First-principles data

Na9Ag3BiNb3O16 (R3m); r2SCANh; theoretical band gap E$_{g}$ 1.37 eV
Lu$_{3}$Ga$_{5}$O$_{12}$ garnet; r2SCAN meta-GGA; volume 11.3 Å3/atom
Co2VSi (Fm-3m); r2SCAN meta-GGA; maximum local magnetic moment 1.20 μ_B; saturation magnetization 0.78 T; absolute value of the spin polarization at E$_{F}$ 100 %; lowest energy among non-FM spin configurations, referenced to FM 99 meV per magnetic atom
Cs$_{2}$MgAu$_{9}$ (Pmm2); GGA-PBEsol; D$_{calc}$ 12.80 g/cm³; energy above the convex hull of competing phases 104 meV/atom; D(E$_{F}$) 0.34 per eV per atom
magnesium orthovanadate (Cmce); r2SCAN+rVV10; energy gain upon hole self-trapping 0.59 eV; position of the hole polaron level relative to the valence band edge 1.67 eV
GeSi$_{4}$H$_{2}$Br (C2/m); HSE06 hybrid DFT; theoretical band gap E$_{g}$ 1.93 eV
Ti$_{3}$Au$_{3}$C$_{2}$ (R-3m), (0001)-oriented surface; the study of adsorption in HSE06+D4 (starting from r2SCAN's structures); energy change on oxygen adsorption using the HSE06 hybrid functional with Grimme's D4 dispersion 2.91 eV
LaPtCd2 (Cmcm); r2SCAN+rVV10; incompressibility 87 GPa
Mg$_{7}$Zn$_{2}$As$_{2}$Te$_{6}$ (P-3m1), neutral vacant Te site (Va$_\text{Te}$); r2SCAN+rVV10; total magnetic moment change ΔM upon vacancy formation 0.00 μ_B
Co$_{20}$TaSe$_{42}$ (P-3); r2SCAN+rVV10; incompressibility 69 GPa
Sm$_{3}$IrIn$_{5}$ (P-62m); r2SCAN meta-GGA; shear modulus of elasticity 36 GPa; Young modulus 89 GPa
Sr3SbBr3 (I4132); HSE06 hybrid DFT; theoretical band gap E$_{g}$ 2.27 eV
Ti$_{6}$Ni$_{17}$Si$_{7}$ (I4mm); r2SCAN meta-GGA; D$_{calc}$ 7.06 g/cm³; energy above the convex hull of competing phases 7 meV/atom; atomisation energy per atom 5.36 eV atom⁻¹; D(E$_{F}$) 0.49 per eV per atom
ThMo$_{6}$Se$_{6}$S$_{2}$ (R-3); HSE06 hybrid DFT; theoretical lowest direct bandgap 1.52 eV
Sc$_{3}$InS$_{6}$ (R3); r2SCAN meta-GGA; shear modulus of elasticity 35 GPa; Young modulus 92 GPa
Cs$_{2}$Ga$_{2}$TeSe$_{3}$ (P1); the study of doping limits (r2SCAN, against HSE06's band edges); n-type doping limit below the conduction band minimum 0.39 eV
scheelite scandium vanadate; r2SCAN meta-GGA; theoretical band gap E$_{g}$ 2.77 eV; vs expt.: ScVO4 (I41/amd): optical gap = 3.49 eV (77 K, lowest band of the luminescence excitation spectrum)
Ba$_{2}$LaBiO$_{6}$ (P2$_{1}$/c), He interstitial (He$_\text{i}$); r2SCAN meta-GGA (remark: in a cell of 20 atoms); E$_{bind}$ (single He interstitial) -0.94 eV; ΔV on adding one He atom 4.4 Å^3
carbon subsulfide (Cmce); the study of doping limits (r2SCAN+rVV10, against HSE06's band edges); n-type doping limit below the conduction band minimum 1.53 eV
Ba6Pt2Se (C2/m), (001) surface; r2SCAN+rVV10; specific surface energy 0.30 J m⁻²
LaCuI4 (P4/nbm); r2SCAN+D4; magnetic moment per atom 0.00 μ_B/atom
Ho$_{5}$Pt$_{3}$ (P4/ncc); GGA-PBEsol; incompressibility 85 GPa
Ta$_{4}$Ni$_{2}$Rh$_{3}$Ir$_{7}$ (P-4m2), (114)-oriented surface, no spin; r2SCAN meta-GGA; work function Φ 5.21 eV
KTaTe$_{2}$ (P6$_{3}$/mmc), elements: metals; r2SCAN+rVV10; minimum swap energy ΔE$_{swap}$ over pairs of unlike atoms 4.87 eV
CsCdAs (P6$_{3}$/mmc); r2SCAN meta-GGA; E$_{form}$ -0.53 eV atom⁻¹
Ca$_{3}$AuV$_{12}$O$_{32}$ (P1); HSE06 hybrid DFT; theoretical band gap E$_{g}$ 1.82 eV
AuBi₄Te₃ (#166); r2SCAN+D4; shear modulus of elasticity 14 GPa; Young modulus 38 GPa
CsYCu$_{2}$OI$_{4}$ (C2/m), (100)-oriented surface, another cut; r2SCAN meta-GGA; specific surface energy 0.08 J m⁻²
lead pyrotantalate (P2/c); r2SCAN meta-GGA; shear modulus of elasticity 61 GPa; Young modulus 157 GPa
CdZn$_{3}$Te$_{4}$ (I-42m); r2SCAN+rVV10; theoretical band gap E$_{g}$ 1.59 eV
MgAl2Te2S2 (R-3m); HSE06 hybrid DFT; theoretical band gap E$_{g}$ 3.06 eV
Ir4Zn (I4/m), (101) surface; r2SCAN meta-GGA; work function Φ 4.96 eV